1. FeMg6Ge2 (P-62m, no. 189), (11-20) plane strained biaxially by -4.5%, remaining dimensions unchanged: HSE06 theoretical E_gap 0.0 eV
2. F (Cmce, no. 64), pressurized to 8 GPa: HSE06+D3 volume per atom 11 Å³/atom
3. GdYSb2 (R-3m, no. 166): PET-OMat-S (machine-learned potential) elastic constant C44 44.45 GPa, Poisson's ratio from the Hill-averaged bulk and shear moduli 0.269, polycrystalline longitudinal sound velocity 3.778 km/s, polycrystalline transverse sound velocity 2.124 km/s, Debye temperature from elastic constants 225.4 K
4. BaSrScHfO6 (F-43m, no. 216): r2SCAN+rVV10 volume per atom 14 Å³/atom
5. Li2CdSiTe4 (I-42m, no. 121): PET-MAD-S 1.6 (machine-learned potential) lowest zone-center optical phonon frequency (negative if imaginary) 47.48 cm^-1
6. RbCdBiBr6 (P312, no. 149): r2SCAN modulus of rigidity (Hill average) 4.73 GPa, isotropic Young's modulus in the Voigt–Reuss–Hill (VRH) scheme 12.61 GPa, elastic constant C11 27.05 GPa, elastic constant C12 15.03 GPa, elastic constant C13 9.68 GPa
7. Hg5Zn2Se3Te4 (R3m): r2SCAN-L theoretical E_gap 0.0 eV
8. MgSnCl6 (R-3, no. 148): PBEsol elastic constant C13 20.23 GPa, elastic constant C33 62.59 GPa, elastic constant C44 23.92 GPa, polycrystalline longitudinal sound velocity 4.053 km/s, polycrystalline transverse sound velocity 2.436 km/s, Debye temperature from elastic constants 280.9 K
9. MoIr8 (I4/mmm, no. 139): PBEsol volume per atom 14 Å³/atom
10. ordered Si0.5Ge0.5O2 (I-4, no. 82), shear strain of +1.8% between the [100] and [001] directions: HSE06 theoretical E_gap 6.8 eV
11. NaLaIn2Cl6 (R3, no. 146): PBEsol K0 16 GPa
12. Ni2B (I4/mcm, no. 140), ε_[001] = +0.5%, uniaxial: HSE06 theoretical E_gap 0.0 eV [experimental value: unstrained Ni2B (I4/mcm): band gap 0 eV (metallic, no gap)]
13. PbSn2ZnTe4 (P4mm, no. 99): PET-OMAD-S (machine-learned potential) (remark: without LO-TO splitting) ω_max(Γ) 132 cm^-1
14. 3R-Ta2CS2 (R-3m, no. 166), biaxial ε∥ = +3%, (0001) plane: r2SCAN+D3(BJ) lattice strain perpendicular to the (0001) planes -1.980 %
15. Cu6MgGe (Cmmm, no. 65), Cmmm-ordered: HSE06 density of states N(E) averaged over approximately EF ± 0.4 eV 0.193 states/eV per atom
16. Nb2Ge (I4/mmm): PET-MAD-S 1.6 (machine-learned potential) (remark: without LO-TO splitting) ω_max(Γ) 217 cm^-1
17. Pb2ZnSn3S6 (C2/m, no. 12): PBEsol median photon energy of the optical transitions 2.563 eV
18. Cu4GaGe3 (R3, no. 146): PBEsol density of states N(E) averaged over approximately EF ± 0.2 eV 0.328 states/eV per atom
19. Y6In3O2 (I4/mmm), +2.4% biaxial strain in the (001) plane: HSE06 density of states N(E) averaged over approximately EF ± 0.4 eV 0.329 states/eV per atom, strain energy 9.150 meV/atom, mean biaxial stress (tension positive) 2.798 GPa
20. CsCl-type CsBr (Pm-3m, no. 221), biaxial ε∥ = -1.6%, (110) plane: DD-r2SCANH theoretical direct gap Eg,dir 7.149 eV [experimental value: unstrained CsBr (Pm-3m): band gap 7.3 eV]
21. HfPdAg (I4mm, no. 107): r2SCAN E_form -0.5 eV atom⁻¹
22. Y3ScGa4O12 (Pm, no. 6): r2SCANh theoretical E_gap 5.7 eV
23. Ni7Zn3 (C2/m), no spin: PBEsol lattice constant a 12.71 Å, cell parameter along the b axis 3.582 Å, c 4.966 Å, density ρ 9.172 g/cc, average nearest-neighbor distance ⟨dNN⟩ 2.454 Å
24. BaSeCl (Immm, no. 71): PET-MAD-S 1.6 (machine-learned potential) E_form -2.3 eV atom⁻¹
25. C2H6Zn (P21/c, no. 14), pressurized to 4 GPa: rMGGAC electron effective mass 0.88 m0
26. As2Sb2STe5, free-standing 2D crystal: rev-vdW-DF2 electron affinity χ 4.4 eV
27. IrCuAl2 (Cmme, no. 67), ε_[010] = -0.8%, uniaxial: HSE06 volume per atom 13 Å³/atom
28. Ni5PdIn2 (I4/mmm): SevenNet-l3i5 (machine-learned potential) K0 139 GPa
29. SnW3Se5Te3 (P3m1, no. 156), fixed VW3Se5Te3 cell: PBEsol theoretical E_gap 0.0 eV
30. Sn3Sb2Se6 (P-31m), +2.25% shear strain between [11-20] and [0001]: PET-MAD-S 1.6 (machine-learned potential) strain energy 1.246 meV/atom, shearing stress (τ) 0.604 GPa
31. ScMn6Al2Ge4 (P-6m2), spins alternating (0001) planes: PBEsol lattice constant a 4.974 Å, c 8.133 Å, density ρ 6.853 g/cc, average nearest-neighbor distance ⟨dNN⟩ 2.520 Å
32. Ag3In2 (P-3m1, no. 164): MACE-MPA-0 (machine-learned potential) volume per atom 22 Å³/atom